{"formula": "Re₂W₅(110) surface", "sg": "C2/m", "case": "slab thickness = 4.3 Å", "xc": "PBEsol", "density of electronic states g(E) within roughly 0.2 eV on either side of the Fermi level [states/eV per atom]": 1.003}
{"formula": "InP", "xc": "PBEsol", "volume [A^3/atom]": 25.3, "measured": "volume 25.27 Å³/atom (diffraction)"}
{"formula": "ordered Ta₀.₂₅Nb₀.₇₅", "sg": "Fm3̄m", "case": "neutral interstitial H atom, supercell size: 32 atoms", "xc": "PBE", "density of electronic states g(E) within roughly 0.4 eV on either side of the Fermi level [states/eV per atom]": 1.304}
{"formula": "defect chalcopyrite Ga₂CdSe₄", "case": "neutral Cd vacancy, referenced to the elemental phases, 35 atoms per supercell, biaxial ε∥ = +3% in (001)", "xc": "PET-OMat-S+D3(BJ) (machine-learned potential)", "ΔEf [eV]": 2.88}
{"formula": "Ga₃InCd₂S₈", "sg": "C2", "xc": "PET-MAD-S 1.6 (machine-learned potential)", "volume [A^3/atom]": 23.8}
{"formula": "Al2PAs", "sg": "R3m", "case": "neutral P interstitial, under +1.2% of biaxial strain in the (0001) plane ({111} on the underlying cubic axes), 28-atom cell", "xc": "PBEsol", "calculated widest DOS gap near the Fermi level EF [eV]": 0.601, "calculated gap between the highest occupied and lowest unoccupied levels [eV]": 0.000}
{"formula": "Ge₄N₄OS", "sg": "Cm", "case": "neutral Ge interstitial, 30-site supercell, all Δμ = 0 relative to the elemental phases", "xc": "PET-OMat-S (machine-learned potential)", "ΔEf [eV]": 2.83}
{"formula": "Ge₄NF₄Cl", "sg": "Cm", "xc": "rVV10", "volume [A^3/atom]": 20.2}
{"formula": "ZnHgBeTe₃(010) surface", "sg": "Cm", "case": "slab thickness = 4.3 Å", "xc": "r²SCAN", "E_vac − E_VBM [eV]": 5.56}
{"formula": "LaPd2Ge2", "sg": "I4/mmm", "xc": "WC", "density of electronic states g(E) within roughly 0.2 eV on either side of the Fermi level [states/eV per atom]": 0.576}
{"formula": "AlMn₂Y₂Sb", "sg": "Amm2", "xc": "PBEsol", "formation energy from the elements [eV per atom]": -0.29}
{"formula": "MgLi₇", "sg": "P6̄m2", "case": "substitutional Ag impurity at the Mg site, 1 of 6 replaced", "xc": "PBE+D4", "remark": "doubtful: it includes the strain energy of another functional's geometry", "ΔE_sub [eV]": 0.08}
{"formula": "AgW₂", "sg": "Fmmm", "xc": "MACE-MPA-0 (machine-learned potential)", "lowest ω_opt(Γ) (< 0 if imaginary) [1/cm]": 33.80}
{"formula": "Ruddlesden-Popper TiSr₂O₄(001) surface", "sg": "I4/mmm", "case": "slab thickness = 6.3 Å", "xc": "WC", "electron affinity (EA) [eV]": 1.65}
{"formula": "Ta", "sg": "Im-3m", "case": "(110) surface, 9.3 Å film", "xc": "PBEsol", "vacuum work function [eV]": 4.86, "measured": "work function 4.8 eV (bcc, (110) face)"}
{"formula": "ordered Ta₀.₅Nb₀.₅C(110) surface", "sg": "P4/mmm", "case": "slab thickness = 11.1 Å", "xc": "PBEsol", "surface energy γ [J m-2]": 1.79}